C12: theory against experiment

MgAl2O4 spinel (Fd-3m): lab: 155.4 GPa (cubic, single crystal, 298 K); 153.72 GPa (spinel, single crystal, 298 K); 154 GPa (spinel, single crystal, 298 K, adiabatic); 155 GPa (single crystal) | calculated: DFT-r2SCAN 159 GPa; DFT-PBEsol 152.7 GPa; DFT (LDA) 162 GPa
cubic GaAs: lab: 53.72 GPa (β-ZnS type, single crystal, 298 K) | calculated: DFT-r2SCAN 50.73 GPa; DFT-HSE06 50 GPa; PBE0 51 GPa
pyrargyrite (Ag3SbS3): lab: 26.3 GPa (pyrargyrite, single crystal) | calculated: r²SCAN+rVV10 31.3 GPa
bunsenite (NiO): lab: 125 GPa (298 K, ultrasonic) | calculated: DFT-HSE06 123 GPa; DFT-r2SCAN 126 GPa; PBE0 124 GPa